Computed values

At the PBEsol level, LiSb3O8 (space group P21/c) (at 9 GPa) shows a longest distance from Li to its first shell of neighbours of 2.058 Å and a change in volume of -5.476 %.

At the revPBE level, HfO9Pb3SnZr (space group Pm) (+1% [100] uniaxial strain, lateral dimensions fixed) shows a hole mass (harmonic mean over directions) of 0.809 m_e.

At the rev-vdW-DF2 level, FeS2TaTe2 (space group P-6m2) shows a density of 7.381 g/cm³, a mean distance to the nearest neighbour of 2.561 Å, a lattice constant a of 3.401 Å, a lattice constant c of 12.49 Å and a mean distance from the Ta site to its 6 nearest neighbours of 2.792 Å.

According to PBE, La2YLuO6 (space group Pm) has a lowest optical phonon at the zone centre (negative if imaginary) of 75.21 cm⁻¹.

According to LDA, CGe2Si (space group P-6m2) has a volume of 20 Å³ per atom.

At the PBEsol level, Mg6CoNi2 (space group P2) shows a lattice constant a of 5.120 Å, a lattice constant b of 13.10 Å, a lattice constant c of 5.127 Å, a density of 3.577 g/cm³, a mean distance to the nearest neighbour of 2.613 Å and a β of the conventional cell of 119.6 °.

At the PBEsol level, cubic PbHfO3 (space group Pm-3m) shows a volume of 14 Å³ per atom. As measured, PbHfO3 (Pbam) has a volume of 14.12 Å³/atom (diffraction).

At the SCAN level, Ag4Bi2Sr (space group R-3m) shows a density of states within about 0.2 eV of the Fermi level of 0.139 states/eV per atom.

At the PET-MAD-S 1.6 (machine-learned potential) level, copper(II) sulfide (CuS) (space group P4_2/mmc) (+1% (001) biaxial strain) shows a volume of 18 Å³ per atom. Experimentally, unstrained CuS (P63/mmc) has a volume of 16.96 Å³/atom (295 K, diffraction).

According to PBEsol, O6Pb4Pt (space group R-3c) has a mean electron effective mass of 0.39 electron masses.

At the HSE03 level, tetragonal BaTiO3 (space group P4mm) (-3.6% biaxial strain in the (001) plane, other dimensions held) shows a calculated smallest direct gap of 3.771 eV. Experimentally, unstrained BaTiO3 (tetragonal, P4mm) has a smallest direct gap of 3.05 eV (single crystal, 298 K, from k^2 extrapolation, optical absorption edge).

At the PET-OMAD-S (machine-learned potential) level, ordered Hf0.25Ti0.75Si (space group Pm) shows a formation energy of -0.9 eV per atom.

At the Stillinger-Weber (force field) level, Zn2SeTe (space group R3m) (-1% biaxial strain in the (0001) plane) shows a lowest optical phonon at the zone centre (negative if imaginary) of 76.15 cm⁻¹.

According to r2SCAN+rVV10, N6Ta5W (space group R3) (at 6 gigapascals) (remark: doubtful) has a density of states within about 0.4 eV of the Fermi level of 0.353 states/eV per atom.

According to r2SCAN, In3N4Zr (space group Pm-3m) has a formation energy of -0.3 eV per atom.

According to PBEsol, Co2NiRuSi8 (space group Pmmm) (+3.6% [010]/[100] shear strain) has a density of states within about 0.4 eV of the Fermi level of 0.341 states/eV per atom, an energy relative to the unstrained cell of 4.650 meV/atom and a shear stress of 3.221 GPa.